At the GW (G₀W₀@PBEsol) level, GaVO4 in P-42_1m shows a calculated direct band gap of 2.154 eV.
At the r²SCAN level, a freestanding sheet of GeScSbTe4 shows a calculated direct band gap of 0.195 eV.
According to HSE06@PBE, Sn2GeSTe2 in P3m1 (remark: doubtful: the step to a band edge, which was taken from another method's bands, may not hold here) has a calculated direct band gap of 0.386 eV.
According to r²SCAN+D3(BJ), W2Se3S in Cm (biaxially strained by +2.4% in the (001) plane) has a calculated direct band gap of 1.437 eV.
According to HSE06, Al2SeS in P3m1 (+0.8% biaxial strain in the (0001) plane) has a calculated direct band gap of 3.145 eV.
At the HSE06@PBE level, SrPbHf2O6 in Amm2 (-0.8% uniaxial strain along [010]) shows a calculated direct band gap of 4.685 eV.
At the GW (G₀W₀@PBEsol) level, InGaAlP3 in P3m1 ((0001) biaxial strain, ε∥ = -3%, ε⊥ = 0) shows a calculated direct band gap of 1.964 eV.
According to rev-vdW-DF2, Ga4NP3 in P-4m2 (+4.5% shear, axes [100] and [001]) has a calculated direct band gap of 0.362 eV.
At the HSE06 level, MgZn6O7 in C2/m shows a calculated direct band gap of 3.026 eV.
At the HSE06@PBE level, hexagonal GeO2 (biaxially strained by +2.4% in the (0001) plane) shows a calculated direct band gap of 5.086 eV. As measured, unstrained GeO2 (hexagonal, quartz type, P3121) has a band gap of 6.6 eV.
At the GW (G₀W₀@PBE) level, BaCdPF in P4/nmm shows a calculated direct band gap of 1.861 eV.
According to GGA-PBEsol, Ge2Si in P3m1 has a calculated direct band gap of 0.349 eV.
At the GW (G₀W₀@PBE) level, BP in F-43m (in the BAs lattice) shows a calculated direct band gap of 4.152 eV. In experiments on BP (F-43m), the smallest direct gap is 4.25 eV (film, photo- and electroreflectance).
At the HSE06@PBE level, Ba2InTaO6 in P4/mmm ((110) biaxial strain, ε∥ = -1.5%, ε⊥ = 0) shows a calculated direct band gap of 3.770 eV.
According to PBE0, rock-salt PbTe in Fm-3m (biaxially strained by -1% in the (001) plane) has a calculated direct band gap of 1.665 eV. Experimentally, unstrained PbTe (rocksalt, Fm-3m) has a smallest direct gap of 0.32 eV (300 K).
According to HSE06@PBE, In4N3Cl3 in Cm (+1% biaxial strain in the (001) plane, other dimensions held) (remark: doubtful: the step to a band edge, which was taken from another method's bands, may not hold here) has a calculated direct band gap of 0.490 eV.
According to GW (G₀W₀@PBE), K2MgH4 in I4/mmm (biaxially strained by +3.6% in the (001) plane) has a calculated direct band gap of 6.129 eV.
According to GGA-PBEsol, ScIn2YN4 in P3m1 (biaxially strained by +1.5% in the (11-20) plane) has a calculated direct band gap of 0.829 eV.
According to RPBE, MgCdTe2 in P3m1 has a calculated direct band gap of 1.398 eV.
According to r²SCANh, SnSiO4 in Cmmm has a calculated direct band gap of 3.817 eV.
According to PBE0@PBE, InGa3O6 in R3 (-2.4% biaxial strain in the (0001) plane) has a calculated direct band gap of 4.831 eV. In the lab, In0.5Ga1.5O3 (alloy, monoclinic beta-Ga2O3 type (dominant), C2/m) shows a band gap of 4.55 eV (film).
At the GGA-PBE level, HfSiO4 in Cmmm (-1.5% uniaxial strain along [001]) shows a calculated direct band gap of 1.776 eV.
At the r²SCANh level, In2GaAlP4 in R3m (pressure: 2 GPa) shows a calculated direct band gap of 1.871 eV.
At the r²SCAN level, InGaAl2O6 in R3 shows a calculated direct band gap of 3.569 eV.